Calculated properties

Ge, doped with 10^20.2 cm⁻³ Ga, grown at 900 °C by r2SCAN (remark: an upper limit) => decimal logarithm of the compensation charge density in cm⁻³ 12
lithium bismuthate (space group R3̄) by HSE06 hybrid DFT => computed bandgap energy 2.67 eV [expt.: LiBiO3 (Pccn): optical gap 1.7 eV (diffuse reflectance)]
molybdenite (moly disulfide) (space group P6₃/mmc), (0001) facet by r2SCAN+D4 => ionization potential (IP) 5.68 eV [expt.: MoS2 (2H monolayer, P63/mmc): ionisation energy 6.02 eV (monolayer, UPS)]
VUO₅F (space group C2/m) by r2SCAN meta-GGA => crystal density 5.27 g/cm^3, formation energy with respect to competing phases 125 meV per atom, cohesive energy of the solid 6.03 eV/atom